First-principles data

ordered Ge$_{1.5}$Si$_{1.5}$N$_{4}$ in #146 by GLLB-SC -> electron band mass 0.33 m0
LuTaO4 in P-4m2 by DFT-PBEsol (remark: doubtful) -> electron band mass 0.64 m0
InAlPAs in #25, -0.5% uniaxial strain along [001] by HSE06@PBE -> calculated E$_{g}$ 1.81 eV
Li$_{2}$AgBi in #216 by DFT-r2SCAN -> volume per atom 19.5 Å³/atom [experiment: volume = 19.10 Å³/atom (diffraction)]